Simulation summary

Task: estimate the PBE result for the (010) facet of TiPdSi2 (space group Pmc21) (film 9.6 angstroms in thickness).
Answer: work function 4.62 eV

In experiments on LaAlO3 (R-3c), the volume is 11.05 Å³/atom (diffraction).
Q: What does PBEsol give for rhombohedral lanthanum aluminum oxide (space group R-3c)?
A: The volume is 10.8 Å³/atom.

Experiment gives Mn2Mo3O8 (P63mc) an ordered moment of 4.3 μB (for Mn, 4.2 K, neutron powder diffraction).
Task: estimate the PBE result for Mn2Mo3O8 (space group P63mc) (remark: not the ground state; doubtful: this method may have relaxed the cell to another structure than the given one).
Answer: density of states within about 0.4 eV of the Fermi level 0.217 states/eV per atom, spin polarisation near the Fermi level 30.44 % and largest spin moment on one atom 4.400 μB

Task: estimate the PBEsol result for Ga7AlSb3As5 (space group Pm).
Answer: density 5.246 g/cm³, mean distance to the nearest neighbour 2.485 Å, lattice constant a 7.149 Å, lattice constant b 4.128 Å, lattice constant c 13.67 Å and β of the conventional cell 100.1 °

Q: What does TPSS give for Pb substituting for Al (site 3 of 4) in kyanite (Al2SiO5) (space group P-1) (1 in 8) (remark: doubtful: the moment doesn't fit the electron count, so bands are partly filled on this k-mesh)?
A: The net spin moment of the cell is 0.500 μB and the largest spin moment on one atom is 0.159 μB.

Task: estimate the PBE result for the (110) surface of NiO (space group Fm-3m) (4.5 Å film) (remark: not the ground state; doubtful).
Answer: density of states within about 0.2 eV of the Fermi level 0.645 states/eV per atom, spin polarisation near the Fermi level -0.17 % and largest spin moment on one atom 0.203 μB

Q: What does r²SCAN+D3(BJ) give for Sb2SeTe2 (space group R3m)?
A: The lattice constant a is 4.197 Å, the lattice constant c is 30.06 Å, the density is 6.275 g/cm³, the mean distance to the nearest neighbour is 2.949 Å and the mean spacing of the layers is 10.02 Å.

Q: What does LDA give for Mg5ZnO6 (space group P2/m)?
A: The calculated widest gap near the Fermi level is 3.840 eV and the calculated gap between filled and empty levels is 3.840 eV.

Task: estimate the PBE result for the (11-20) surface of PtSeTe (space group P3m1) (7.8 Å film).
Answer: surface energy 0.77 J/m2

Q: What does PBEsol give for the (11-20) surface of CoMnN2 (space group R3m) (7.4 Å film) (remark: doubtful)?
A: The surface energy is 1.53 J/m2.

Q: What does PBE give for a neutral nickel vacancy in a sheet of nickel thiogallate (28 atoms/cell)?
A: The work function is 4.86 eV.

Q: What does PET-OMat-S (machine-learned potential) give for the (11-20) surface of In2AlSb3 (space group P3m1) (9.1 Å film)?
A: The surface energy is 0.38 J/m2.

Q: What does PBEsol give for the (001) facet of PdSeS (space group P21/c) (film 11.1 angstroms in thickness)?
A: The surface energy is 0.69 J/m2.

Task: estimate the r²SCAN result for the (110) facet of RhNiAl2 (space group P4/mmm) (film 6.2 angstroms in thickness).
Answer: mean distance to the nearest neighbour 2.478 Å, distance between the film's outermost nuclei 4.295 Å and shortest distance between two atoms 2.396 Å

Q: What does PBE+D3(BJ) give for a two-dimensional crystal of NbWReS6 (space group Cm) (layer count 1)?
A: The mean distance to the nearest neighbour is 2.403 Å, the height between the outermost atoms is 3.219 Å, the lattice constant a is 3.174 Å and the lattice constant b is 16.48 Å.

Task: estimate the PBE0 result for a neutral O vacancy (site 5 of 5) in CaGe2O5 (space group P-1) (32-atom cell).
Answer: calculated widest gap near the Fermi level 4.085 eV and calculated gap between filled and empty levels 4.085 eV